Computed values

[GGA-PBE] cubic TiSrO3, +2.4% uniaxial strain along [111]: mean atomic volume = 12.4 Å³ per atom; vs measured: unstrained TiSrO3 (Pm-3m): volume = 11.91 Å³/atom (diffraction)
[rigid-ion Morse (force field)] TiZr3O8 (#115), at 4 GPa (remark: doubtful): mean atomic volume = 10.6 Å³ per atom
[GFN1-xTB (tight binding)] Al2In5P4As3 (#160): mean atomic volume = 25.0 Å³ per atom
[GGA-PBE] ilmenite TiFeO3 (R-3), +1.2% biaxial strain in the (0001) plane: mean atomic volume = 10.6 Å³ per atom; vs measured: unstrained TiFeO3 (R-3): volume = 10.53 Å³/atom (diffraction)